We ran PBEsol on niobium phosphide (NbP) (#194) (initial structure: NiAs type) and found that its K0 is 200 GPa. As measured, NbP (I41md) has a bulk modulus of 207 GPa (synchrotron XRD in a diamond anvil cell).
We ran PET-OMAD-S (machine-learned potential) on AuAg4 (R-3m) and found that its K0 is 123 GPa.
We ran EAM (force field) on the Fe-Co-Ag compound Fe2CoAg (#47) and found that its K0 is 125 GPa.
We ran PBE+D3(BJ) on SnSSe (#10) and found that its K0 is 34 GPa.
We ran PBEsol on YGaO3 (C2/m) and found that its K0 is 151 GPa.
We ran PBEsol on KSr2AsCl2 (#187) and found that its K0 is 27 GPa.
When yttrium indium aluminum oxide (YInAl2O6) (#164) is calculated with PBEsol, the K0 is 190 GPa.
When InGa3P3As (P3m1) is calculated with PET-OMAD-S (machine-learned potential), the K0 is 69 GPa.
When copper cadmium zinc oxide (CuCd2Zn3O6) (#156) is calculated with PET-OMat-S (machine-learned potential), the K0 is 110 GPa.
We ran PET-OMAD-S (machine-learned potential) on cadmium tin nitride (CdSnN2) (#160) and found that its K0 is 116 GPa.
We ran MACE-MPA-0 (machine-learned potential) on the Ir-Cu compound IrCu (#187) and found that its K0 is 244 GPa.
We ran MACE-MPA-0 (machine-learned potential) on MnNbO4 (Cmmm) (remark: not the ground state) and found that its K0 is 157 GPa.
When niobium vanadium carbide (NbVC) (#156) is calculated with MACE-MPA-0 (machine-learned potential), the K0 is 228 GPa.
We ran rSCAN on cubic PbHfO3 (Pm-3m) and found that its K0 is 185 GPa. Experimentally, PbHfO3 (orthorhombic perovskite, Pbam) has a bulk modulus of 142 GPa.
When WSiC2 (P-4m2) is calculated with MACE-MPA-0 (machine-learned potential), the K0 is 199 GPa.
We ran PET-OMat-S (machine-learned potential) on rubidium tin bromide (RbSnBr3) (#221) (at 2 GPa) and found that its K0 is 27 GPa.
We ran r²SCAN+rVV10 on tetragonal BaO2 (I4/mmm) and found that its K0 is 82 GPa. Measurements on it find a bulk modulus of 105 GPa.
We ran PBEsol on HgBe3S2Se2 (#156) and found that its K0 is 75 GPa.
We ran PET-OMat-S (machine-learned potential) on strontium copper chromium oxide (Sr2CuCrO4) (#123) (remark: not the ground state) and found that its K0 is 105 GPa.
We ran PBEsol on Mn (#225) (remark: doubtful) and found that its K0 is 311 GPa. In experiments on Mn (I-43m), the bulk modulus is 131 GPa (powder, X-ray diffraction in a diamond anvil cell to 42 GPa).
When rocksalt ScSb is calculated with PBE, the K0 is 66 GPa. In the lab, ScSb (Fm-3m) shows a bulk modulus of 58 GPa (powder, synchrotron X-ray diffraction under pressure).
When rocksalt VC (#225) is calculated with PBE, the K0 is 307 GPa.
We ran MACE-MPA-0 (machine-learned potential) on titanium vanadium oxide (Ti3VO6) (#146) and found that its K0 is 206 GPa.
We ran PBE on In2AlP2As (P3m1) and found that its K0 is 62 GPa.
When Zn3SeTe2 (#156) is calculated with Stillinger-Weber (force field), the K0 is 70 GPa.
When NbPtSe4 (P2/m) is calculated with GFN1-xTB (tight binding), the K0 is 66 GPa.
We ran MACE-MPA-0 (machine-learned potential) on Ag3Cu3Sn2 (Pmm2) and found that its K0 is 78 GPa.
We ran PBE on ordered Sc0.5In0.5N (#166) and found that its K0 is 175 GPa.
We ran EAM (force field) on the Fe-Pt-Pd compound Fe2PtPd9 (#123) and found that its K0 is 200 GPa.
When Fe (#225) is calculated with PBE (remark: doubtful), the K0 is 287 GPa. In experiments on Fe (Im-3m), the bulk modulus is 169.8 GPa (293 K, soft).
When In4PAs2Sb (Amm2) is calculated with PET-OMat-S (machine-learned potential), the K0 is 46 GPa.
We ran SevenNet-0 (machine-learned potential) on calcium tin molybdenum oxide (CaSnMoO6) (#149) and found that its K0 is 89 GPa.